{"formula": "Ge4Hf2Mo3 (100) surface", "sg": "P21/c, No. 14", "case": "12.8 Å slab", "xc": "r2SCAN", "work function [eV]": 4.55}
{"formula": "CuTe2Zn (11-20) surface", "sg": "P3m1, No. 156", "case": "8.3 Å slab", "xc": "HSE06", "density of states within about 0.2 eV of the Fermi level [states/eV per atom]": 0.244}
{"formula": "Cr3Mn2V3", "sg": "Pmmm, No. 47", "case": "Co_Cr (next to 2 Cr and 6 V), 1/12 substitution", "xc": "SevenNet-l3i5 (machine-learned potential)", "substitution energy [eV]": 0.11}
{"formula": "PSi", "sg": "R-3m, No. 166", "case": "freestanding sheet, layer count 2", "xc": "rVV10", "calculated band gap [eV]": 1.19, "expt.": "bulk PSi (Cmc21): band gap 1.71 eV"}
{"formula": "Cu2S4Tl2Zr", "sg": "C2/m, No. 12", "xc": "PET-MAD-S 1.6 (machine-learned potential)", "bulk modulus [GPa]": 43}
{"formula": "Ru5Pt7", "sg": "Cm", "case": "Au substituting for Pt (site 1 of 7), 1 in 21", "xc": "HSE06", "density of states within about 0.4 eV of the Fermi level [states/eV per atom]": 0.702}
{"formula": "TaWRu6", "sg": "P4/mmm", "case": "neutral W-on-Ru antisite (next to 8 Ru, 2 Ta and 2 W), 32-atom cell", "xc": "r2SCAN", "mean outward shift of the defect site's first shell of neighbours [Å]": 0.024, "largest shift of a host atom [Å]": 0.096}
{"formula": "Cu2HgS4Si", "sg": "Pmn21, No. 31", "case": "Co_Hg, 1/4 substitution", "xc": "r2SCAN", "substitution energy [eV]": -0.45}
{"formula": "Nb3Au", "sg": "P4/mmm", "case": "Cu substituting for Au, 1 in 8", "xc": "r2SCAN", "lattice constant a [Å]": 3.378, "lattice constant c [Å]": 6.197, "mean distance from the doped site to its 14 nearest neighbours [Å]": 3.021, "change in volume per atom [%]": -0.804}
{"formula": "La3SSb2", "sg": "P-3m1, No. 164", "case": "Va_S^{0}, cell size N_atoms = 24", "xc": "r2SCAN", "density of states within about 0.4 eV of the Fermi level [states/eV per atom]": 0.441}
{"formula": "ordered Cd0.8Mg0.2S0.6Te0.2Se0.2", "sg": "Cm, No. 8", "xc": "HSE06", "mean distance from Te to its 4 nearest neighbours [Å]": 2.778, "mean distance from Se to its 4 nearest neighbours [Å]": 2.637}
{"formula": "La2Zr2GeO9", "sg": "C2/m", "case": "P substituting for O (site 3 of 7), 1 in 18", "xc": "GW (G0W0 from r²SCAN)", "calculated widest gap near the Fermi level [eV]": 1.880, "calculated gap between filled and empty levels [eV]": 1.880}